Calculations on RbHf$_6$O$_2$(CN$_2$)$_3$F$_{15}$ (P$\bar{6}$m2) with r2SCANh yield a calculated energy band gap of 4.5 eV.
Calculations on LiCuO$_2$ (P2$_1$/c) with r2SCAN+U yield a calculated energy band gap of 0.6 eV.
With DD-RSH-CAM with spin-orbit coupling, we obtain for TlNbO$_2$Cl$_2$ (Amm2) a calculated energy band gap of 4.1 eV.
Calculations on ordered PbZr$_{0.5}$Ti$_{0.5}$O$_3$ (Amm2) with DD-RSH-CAM with spin-orbit coupling yield a calculated energy band gap of 4.0 eV.
With hybrid DFT (HSE06), we obtain for ordered Mg$_{0.5}$Zn$_{0.5}$S (P$\bar{4}$m2) a calculated energy band gap of 3.8 eV.
Calculations on Au$_3$ScO$_6$ (P$\bar{1}$) with hybrid DFT (HSE06) yield a calculated energy band gap of 2.5 eV.
With DFT (r2SCAN), we obtain for Ag$_3$Ge$_5$As$_2$P$_4$ (I$\bar{4}$2m) a calculated energy band gap of 0.7 eV.
With r2SCAN+rVV10, we obtain for LiZnTiWO6 (R3) a calculated energy band gap of 0.2 eV.
With hybrid DFT (HSE06), we obtain for CuTa$_3$O$_8$ (P2$_1$/c) a calculated energy band gap of 2.8 eV.
Calculations on HfSnS4 (P2/m) with HSE06+D3 yield a calculated energy band gap of 0.7 eV.
Calculations on Ag$_6$Al$_2$GeO$_6$ (P$\bar{3}$1m) with DFT (r2SCAN) yield a calculated energy band gap of 0.0 eV.
With hybrid DFT (HSE06), we obtain for NZP-type BaZr$_4$(PO$_4$)$_6$ a calculated energy band gap of 6.4 eV.
Calculations on CaLu$_2$O$_4$ (Fd$\bar{3}$m) with r2SCAN0 yield a calculated energy band gap of 6.5 eV.
Calculations on Rb$_3$Ag$_2$GaS$_4$ (Pna2$_1$) with hybrid DFT (HSE06) yield a calculated energy band gap of 3.1 eV.
With hybrid DFT (HSE06), we obtain for CuGaSb$_2$ (Pca2$_1$) a calculated energy band gap of 0.0 eV.
Calculations on wurtzite-kesterite Ag$_2$ZnSnS$_4$ with hybrid DFT (HSE06) yield a calculated energy band gap of 1.8 eV.
With hybrid DFT (HSE06), we obtain for KTlIn$_2$Te$_4$ (I422) a calculated energy band gap of 1.9 eV.
Calculations on MgSi$_2$O$_5$ (P$\bar{1}$) with hybrid DFT (HSE06) yield a calculated energy band gap of 6.8 eV.
Calculations on Ni$_7$O$_8$ (Fm$\bar{3}$m) with r2SCANh yield a calculated energy band gap of 2.1 eV.
Calculations on Ba$_6$Gd$_2$W$_3$O$_{18}$ (R$\bar{3}$) with DFT (r2SCAN) yield a calculated energy band gap of 3.1 eV.
With r2SCANh, we obtain for Nb$_2$V$_4$O$_9$ (P$\bar{3}$c1) a calculated energy band gap of 1.3 eV.
Calculations on InSbS$_4$ (I$\bar{4}$) with hybrid DFT (HSE06) yield a calculated energy band gap of 2.8 eV.
Experiment gives GaTe0.5Se0.5 (alloy, monoclinic, C2/m) a band gap of 1.8 eV (nanostructure, photoluminescence). Calculations on ordered GaTe$_{0.5}$Se$_{0.5}$ (P6$_3$mc) with hybrid DFT (HSE06) yield a calculated energy band gap of 1.2 eV.
Calculations on ordered MgSe$_{0.5}$S$_{0.5}$ (Pna2$_1$) with hybrid DFT (HSE06) yield a calculated energy band gap of 4.0 eV.